First-principles data

## MnNiCl4 (space group Cmmm)
vdW-DF-C09 results
maximum site-projected spin moment: 4.390 μ_B

## tetragonal Ti4CoSn2 (space group I4/mcm)
GGA-PBE results
enthalpy of formation: -0.33 eV per atom

## monoclinic ZrGeSiO6 (space group P2)
rigid-ion Morse (force field) results
remark: without LO-TO splitting
maximum zone-center phonon frequency (no LO-TO splitting): 1073 cm-1

## hexagonal WN (space group P6_3mc)
PET-MAD-S 1.6 (machine-learned potential) results
Hill shear modulus: 81.75 GPa
modulus of elasticity (Hill average): 222.1 GPa
elastic tensor component C11: 342.2 GPa
elastic tensor component C12: 130.2 GPa
elastic tensor component C13: 261.0 GPa
elastic tensor component C33: 609.8 GPa
experiment: WN (phase not stated): Young's modulus 390 GPa (single crystal)

## tetragonal Sc2O2Se (space group I4/mmm)
GGA-PBE results
crystal density: 4.426 g/cm3
average distance from each atom to its closest neighbor: 2.299 Å
cell parameter a: 3.634 Å
c-axis lattice parameter: 11.41 Å
average distance from the Sc site to its 4 nearest neighbors: 2.085 Å

## monoclinic GeSb2S2Te2 (space group Cm), pressure: 1 GPa
HSE06 results
remark: doubtful: the gap is so narrow that the bands may be crossed or inverted
calculated energy band gap: 0.07 eV

## cinnabar (HgS) (space group P3_221), -1.5% (10-10) biaxial strain
PET-MAD-S 1.6+D3(BJ) (machine-learned potential) results
remark: without LO-TO splitting
maximum zone-center phonon frequency (no LO-TO splitting): 339 cm-1
experiment: unstrained HgS (P3121): highest zone-centre phonon 342 cm⁻¹ (Raman and infrared spectroscopy)

## hexagonal ReWS4 (space group P-6m2)
PBE+D3(BJ) results
crystal density: 8.025 g/cm3
average distance from each atom to its closest neighbor: 2.402 Å
cell parameter a: 3.153 Å
c-axis lattice parameter: 11.98 Å
average distance from the Re site to its 6 nearest neighbors: 2.395 Å

## monoclinic InSe
GW (G0W0 from PBE) results
calculated energy band gap: 1.03 eV
experiment: InSe (phase not stated): band gap 1.26 eV (bulk)

## rhombohedral ScIn2AlO6 (space group R3)
GGA-PBE results
enthalpy of formation: -2.33 eV per atom

## matlockite-type YOCl, +1.12% [001]/[100] shear strain
LDA results
strain energy per atom: 0.221 meV per atom
stress in shear: 0.401 GPa

## delafossite CuInO2 (space group R-3m)
GGA-PBE results
cell parameter a: 3.346 Å
c-axis lattice parameter: 17.48 Å
crystal density: 6.183 g/cm3
average distance from each atom to its closest neighbor: 1.938 Å
minimum first-shell coordination distance d_min of In: 2.206 Å
maximum distance from In to its first-shell neighbors: 2.206 Å
experiment: a = 3.29, c = 17.39 Å (3-layer polytype, powder)

## cubic GeSiO4 (space group F-43m), in the SnSiO4 lattice
SCAN results
calculated energy band gap: 2.79 eV

## monoclinic CrGa4 (space group C2/m)
r²SCAN results
calculated energy band gap: 0.00 eV

## trigonal Ga6Al2TeSe7 (space group P3m1)
r²SCAN+D3(BJ) results
directionally averaged hole effective mass (harmonic mean): 0.282 m₀

## RbSnBr3 (space group Pm-3m), +1% biaxial strain in the (111) plane
GGA-PBE results
remark: without LO-TO splitting
maximum zone-center phonon frequency (no LO-TO splitting): 41 cm-1

## 1T-PtSe2 (space group P-3m1)
r²SCAN results
density of states within about 0.2 eV of the Fermi energy: 0.195 states/eV per atom

## zinc-blende GaP (space group F-43m), uniaxially strained by -2% along [110]
PBE+D3 results
remark: without LO-TO splitting
maximum zone-center phonon frequency (no LO-TO splitting): 358 cm-1
experiment: unstrained GaP (zincblende, F-43m): highest zone-centre phonon 365 cm⁻¹ (quoted experimental phonon frequency)

## GaCu3 (space group Pm-3m)
LDA results
enthalpy of formation: -0.10 eV per atom

## rhombohedral Li8NbO6 (space group R-3)
GGA-PBE results
enthalpy of formation: -2.03 eV per atom

## AuAg3In3Ga (space group Amm2)
rSCAN results
remark: doubtful: it includes the strain energy of another functional's geometry
enthalpy of formation: -0.01 eV per atom

## MAB phase Mo2AlB2 (space group Cmmm)
GGA-PBEsol results
elastic-constant Debye temperature T_D: 662.1 K

## B2 NiGa
r²SCAN results
remark: without LO-TO splitting
maximum zone-center phonon frequency (no LO-TO splitting): 213 cm-1

## trigonal HgZnS2 (space group P3m1)
Stillinger-Weber (force field) results
frequency of the lowest Γ-point optical mode (negative values denote imaginary frequencies): 74.43 cm-1